Simulation summary

We ran DFT (PBEsol) on trigonal cadmium mercury sulfide (CdHgS2) in P3m1 and found that its volumetric mass density is 6.216 g cm⁻³, its average distance from each atom to its closest neighbor is 2.537 Å, its unit-cell edge length a is 4.148 Å, its unit-cell edge length c is 13.52 Å and its ⟨d⟩ from the Hg site to its 4 NNs is 2.546 Å.
When indium nitride (InN) is calculated with DFT (r2SCAN), the volumetric mass density is 6.860 g cm⁻³, the average distance from each atom to its closest neighbor is 2.161 Å, the unit-cell edge length a is 3.548 Å, the unit-cell edge length c is 5.722 Å and the ⟨d⟩ from the In site to its 4 NNs is 2.164 Å. When it is measured, the density is 6810 kg/m³ (wurtzite, 300 K) and a = 3.533, c = 5.693 Å (300 K).
We ran DFT (PBEsol) on orthorhombic lanthanum scandium aluminum oxide (LaScAl2O6) in Imm2 and found that its volumetric mass density is 5.429 g cm⁻³, its average distance from each atom to its closest neighbor is 1.958 Å, its unit-cell edge length a is 5.291 Å, its b-axis length is 7.399 Å, its unit-cell edge length c is 5.216 Å and its ⟨d⟩ from the Sc site to its 5 NNs is 2.161 Å.
We ran DFT (PBE) on zinc-blende ZnSe in F-43m (-4.5% biaxial strain in the (001) plane) and found that its volumetric mass density is 5.302 g cm⁻³, its average distance from each atom to its closest neighbor is 2.454 Å, its minimum first-shell distance around Se is 2.454 Å, its longest Se–neighbour distance in the first coordination sphere is 2.454 Å and its lattice strain Δd/d_0 of the (001) planes is 5.014 %. Experiment gives unstrained ZnSe (cubic, F-43m) a density of 5.266 g/cm³ (300 K).
When monoclinic tin vanadium selenide (SnVSe4) in Pc is calculated with DFT (PBEsol), the volumetric mass density is 6.077 g cm⁻³, the average distance from each atom to its closest neighbor is 2.559 Å, the unit-cell edge length a is 6.933 Å, the b-axis length is 6.018 Å, the unit-cell edge length c is 6.408 Å and the conventional unit cell angle β is 97.14 °.
When hexagonal Pb3Si3N8 in P-6 is calculated with DFT (PBE), the volumetric mass density is 6.846 g cm⁻³, the average distance from each atom to its closest neighbor is 1.867 Å, the unit-cell edge length a is 8.436 Å, the unit-cell edge length c is 3.219 Å and the ⟨d⟩ from the Pb site to its 4 NNs is 2.151 Å.
We ran rev-vdW-DF2 on trigonal Sn3Pb3C4Ge2 in P3m1 and found that its volumetric mass density is 7.558 g cm⁻³, its average distance from each atom to its closest neighbor is 2.315 Å, its unit-cell edge length a is 3.657 Å, its unit-cell edge length c is 22.21 Å and its Pb-site bond distance averaged over the first neighbor shell is 2.324 Å.
When orthorhombic yttrium aluminum oxide (YAlO3) in Imma is calculated with DFT (PBE), the volumetric mass density is 5.235 g cm⁻³, the average distance from each atom to its closest neighbor is 1.974 Å, the unit-cell edge length a is 5.250 Å, the b-axis length is 7.504 Å, the unit-cell edge length c is 5.278 Å and the minimum pair distance r_min around Al sites is 1.900 Å. When YAlO3 (perovskite, Pnma) is measured, the density is 5.37 g/cm³ (single crystal).
We ran DFT (PBE) on orthorhombic magnesium nickel fluoride (MgNiF4) in Cmmm and found that its volumetric mass density is 3.853 g cm⁻³, its average distance from each atom to its closest neighbor is 2.017 Å, its unit-cell edge length a is 6.622 Å, its b-axis length is 6.672 Å, its unit-cell edge length c is 3.102 Å and its ⟨d⟩ from the Ni site to its 6 NNs is 2.033 Å.
When PtPb2 in I4/mcm is calculated with DFT (PBEsol), the volumetric mass density is 14.54 g cm⁻³, the average distance from each atom to its closest neighbor is 2.945 Å, the unit-cell edge length a is 6.968 Å, the unit-cell edge length c is 5.733 Å and the ⟨d⟩ from the Pt site to its 10 NNs is 2.960 Å.
We ran DFT (PBEsol) on monoclinic SnGeSe2 in Cm and found that its volumetric mass density is 6.053 g cm⁻³, its average distance from each atom to its closest neighbor is 2.757 Å, its unit-cell edge length a is 7.077 Å, its b-axis length is 4.060 Å, its unit-cell edge length c is 7.070 Å and its conventional unit cell angle β is 109.4 °.
When monoclinic BaFe2P2Cl2 in C2/m is calculated with DFT (PBEsol), the volumetric mass density is 4.535 g cm⁻³, the average distance from each atom to its closest neighbor is 2.322 Å, the unit-cell edge length a is 9.925 Å, the b-axis length is 5.042 Å, the unit-cell edge length c is 7.202 Å and the conventional unit cell angle β is 129.1 °.
We ran DFT (PBEsol) on rhombohedral lanthanum aluminum gallium oxide (LaAlGa2O6) in R3 and found that its volumetric mass density is 6.167 g cm⁻³, its average distance from each atom to its closest neighbor is 1.976 Å, its unit-cell edge length a is 5.215 Å, its unit-cell edge length c is 13.76 Å and its ⟨d⟩ from the La site to its 6 NNs is 2.486 Å.
We ran DFT (PBEsol) on trigonal cadmium zinc sulfide (CdZnS2) in P3m1 and found that its volumetric mass density is 4.588 g cm⁻³, its average distance from each atom to its closest neighbor is 2.372 Å, its unit-cell edge length a is 3.935 Å, its unit-cell edge length c is 6.528 Å and its minimum pair distance r_min around Cd sites is 2.484 Å.
We ran DFT (r2SCAN) on cubic copper sulfide (Cu2S) in Pn-3m ((001)-plane biaxial strain: -3%) and found that its volumetric mass density is 4.496 g cm⁻³, its average distance from each atom to its closest neighbor is 2.125 Å, its minimum first-shell distance around S is 2.125 Å, its longest S–neighbour distance in the first coordination sphere is 2.125 Å and its lattice strain Δd/d_0 of the (001) planes is 5.648 %. In experiments on unstrained Cu2S (chalcocite, orthorhombic), the density is 5.6 g/cm³.
We ran DFT (r2SCAN) on trigonal GeSi3 in P3m1 and found that its volumetric mass density is 3.150 g cm⁻³, its average distance from each atom to its closest neighbor is 2.366 Å, its unit-cell edge length a is 3.874 Å, its unit-cell edge length c is 12.72 Å and its ⟨d⟩ from the Ge site to its 4 NNs is 2.390 Å.
When antiperovskite Lu3InN in Pm-3m is calculated with DFT (PBE), the volumetric mass density is 10.59 g cm⁻³, the average distance from each atom to its closest neighbor is 2.534 Å, the unit-cell edge length a is 4.681 Å and the ⟨d⟩ from the Lu site to its 2 NNs is 2.340 Å. Experiment gives it a = 4.672 Å (diffraction).
We ran PBE+D3(BJ) on Ga2NP in Amm2 and found that its volumetric mass density is 4.689 g cm⁻³, its average distance from each atom to its closest neighbor is 1.965 Å, its unit-cell edge length a is 3.663 Å, its b-axis length is 5.840 Å, its unit-cell edge length c is 6.106 Å and its Ga-site bond distance averaged over the first neighbor shell is 1.914 Å.
When rhombohedral rubidium lanthanum phosphide (Rb3La2P3) in R-3m is calculated with DFT (PBEsol), the volumetric mass density is 2.995 g cm⁻³, the average distance from each atom to its closest neighbor is 3.057 Å, the unit-cell edge length a is 9.025 Å, the unit-cell edge length c is 14.79 Å and the ⟨d⟩ from the La site to its 3 NNs is 2.739 Å.
We ran DFT (PBEsol) on MgHg4S5 in I-4m2 and found that its volumetric mass density is 6.589 g cm⁻³, its average distance from each atom to its closest neighbor is 2.519 Å, its unit-cell edge length a is 4.147 Å, its unit-cell edge length c is 28.92 Å and its ⟨d⟩ from the S site to its 4 NNs is 2.529 Å.
When tetragonal mercury bromide (HgBr2) in P42/nmc is calculated with rev-vdW-DF2, the volumetric mass density is 5.987 g cm⁻³, the average distance from each atom to its closest neighbor is 2.668 Å, the unit-cell edge length a is 4.184 Å, the unit-cell edge length c is 11.42 Å and the ⟨d⟩ from the Br site to its 2 NNs is 2.668 Å. In experiments on HgBr2 (Cmc21), the density is 6.06 g/cm³ (293 K).
We ran DFT (PBEsol) on cubic intermetallic LiYCu4 in F-43m (uniaxial strain ε = -0.75% along [110]) and found that its volumetric mass density is 6.619 g cm⁻³, its average distance from each atom to its closest neighbor is 2.611 Å, its minimum first-shell distance around Cu is 2.450 Å, its longest Cu–neighbour distance in the first coordination sphere is 2.532 Å and its strain averaged over the two transverse directions is 0.286 %.
When hexagonal yttrium cobalt aluminum silicide (YCo3AlSi) in P63/mmc is calculated with DFT (PBE), the volumetric mass density is 6.277 g cm⁻³, the average distance from each atom to its closest neighbor is 2.457 Å, the unit-cell edge length a is 5.224 Å, the unit-cell edge length c is 7.182 Å and the ⟨d⟩ from the Co site to its 8 NNs is 2.478 Å.
We ran DFT (PBE) on full-Heusler NbFe2Al in Fm-3m ((001)-plane biaxial strain: +1.5%) and found that its volumetric mass density is 7.310 g cm⁻³, its average distance from each atom to its closest neighbor is 2.576 Å, its minimum first-shell distance around Al is 2.576 Å, its longest Al–neighbour distance in the first coordination sphere is 2.576 Å and its lattice strain Δd/d_0 of the (001) planes is -0.915 %.